Computed values

Calculations on Ge7Sn5 (R3, rhombohedral) with GFN1-xTB (tight binding) yield an arithmetic mean of the Voigt and Reuss shear moduli of 23.28 GPa, a Hill-averaged Young's modulus of 62.59 GPa, an elastic constant C11 of 93.86 GPa, an elastic constant C12 of 54.45 GPa, an elastic constant C13 of 43.85 GPa and an elastic constant C33 of 134.4 GPa.
With SCAN, we obtain for GaBP2 (P3m1, trigonal) (-2% [0001] uniaxial strain) an E_strain of 6.589 meV atom⁻¹ and an applied uniaxial stress (σ > 0 for tension) of -6.505 GPa.
With DFT (PBEsol), we obtain for MnFe3Ni12 (P4/mmm, tetragonal) a cell volume per atom of 10.7 A^3/atom.
Calculations on SnBiBr (P3m1) with DFT-LDA yield a lowest Γ-point phonon frequency excluding acoustic modes (imaginary reported as negative) of 39.27 cm⁻¹.
Calculations on wurtzite LiF with CHGNet 0.3.0 (machine-learned potential) yield a cell volume per atom of 10.6 A^3/atom. When LiF (Fm-3m) is measured, the volume is 8.17 Å³/atom (diffraction).
With DFT (PBE), we obtain for Pb2SSe (P4/mmm, tetragonal) ((001) biaxial strain, ε = +1.2%) a unit-cell edge length a of 4.379 Å, a lattice parameter c of 6.096 Å, a crystal density of 7.466 g/cm³, a mean nearest-neighbor separation of 3.048 Å, a shortest Pb–X distance (X in the first shell) of 3.048 Å and a longest Pb–neighbour distance in the first coordination sphere of 3.096 Å.
Calculations on Sr2TiRuO6 (P4/mmm) (at 6 GPa) with DFT (PBE) (remark: doubtful) yield a magnetic moment per atom of 0.07 Bohr magnetons per atom.
With DFT (PBE), we obtain for fluorite MgF2 (uniaxially strained by -3% along [110], zero transverse strain) a harmonic mean of the directional hole effective masses of 1.971 m₀, an E_strain of 5.744 meV atom⁻¹ and an applied uniaxial stress (σ > 0 for tension) of -5.237 GPa.
Calculations on a freestanding sheet of WTaTe4 with DFT (PBE) yield a ΔHf of -0.22 eV atom⁻¹.
With r2SCAN meta-GGA, we obtain for C40 NbSi2 (P6422) (-3.6% biaxial strain in the (0001) plane) a unit-cell edge length a of 4.621 Å, a lattice parameter c of 6.672 Å, a crystal density of 6.020 g/cm³, a mean nearest-neighbor separation of 2.580 Å, a shortest Si–X distance (X in the first shell) of 2.567 Å and a longest Si–neighbour distance in the first coordination sphere of 3.270 Å. As measured, unstrained NbSi2 (P6222) has a density of 5.7 g/cm³ (X-ray). As measured, unstrained NbSi2 (hexagonal, P6222) has a = 4.79, c = 6.583 Å (powder, X-ray diffraction).
With DFT (PBEsol), we obtain for YSc7N8 (P4/mmm, tetragonal) a unit-cell edge length a of 3.207 Å, a lattice parameter c of 18.07 Å, a crystal density of 4.606 g/cm³ and a mean nearest-neighbor separation of 2.218 Å.
With GFN1-xTB (tight binding), we obtain for SnGeSi6 (R3m, rhombohedral) (1 GPa) a cell volume per atom of 23.0 A^3/atom.
With DFT (PBEsol), we obtain for W2Si3C5 (R3m, rhombohedral) (-2% [0001] uniaxial strain) a cell volume per atom of 11.1 A^3/atom.
With GFN1-xTB (tight binding), we obtain for GeSi2N4 (Cc, monoclinic) (+0.8% [100] uniaxial strain) a cell volume per atom of 10.9 A^3/atom.
With MACE-MPA-0 (machine-learned potential), we obtain for La2YAl3O9 (P4/mmm, tetragonal) ((001) biaxial strain, ε = -0.75%) a cell volume per atom of 10.7 A^3/atom.
With DFT (PBE), we obtain for a sheet of MoTe2 (-1% uniaxial strain in its plane, at right angles to a shortest lattice vector) a unit-cell edge length a of 3.502 Å, a b-axis lattice constant of 6.297 Å, a mean nearest-neighbor separation of 2.756 Å, an out-of-plane distance between the outermost atoms of 4.172 Å, a shortest Mo–X distance (X in the first shell) of 2.718 Å and a longest Mo–neighbour distance in the first coordination sphere of 2.866 Å.